formula; symmetry; case; theory; V/N [A^3/atom]; measured
ordered Ta0.5Nb0.5As0.25P0.75; Cm; -; DFT-PBEsol; 16; -
Hf2PtNiGe2; P-4m2; +1% biaxial strain in the (001) plane; PET-MAD-S 1.6 (machine-learned potential); 18; -
ordered Ga0.5Al0.5As; P3m1; -; DFT (LDA); 23; -
Li2NbBiO6; R3; -3% biaxial strain in the (0001) plane; DFT-PBEsol; 11; -
rock salt indium nitride; Fm-3m; -; DFT (LDA); 12; InN (P63mc): volume 15.39 Å³/atom (diffraction)
WTi2; I4/mmm; -; DFT-PBE; 17; -
WCu; R-3m; -; DFT-PBEsol; 14; -
Pd2Si (palladium silicide); P63/mmc; at 10 GPa; DFT-PBE; 14; Pd2Si (P-62m) at ambient pressure: volume 13.94 Å³/atom (diffraction)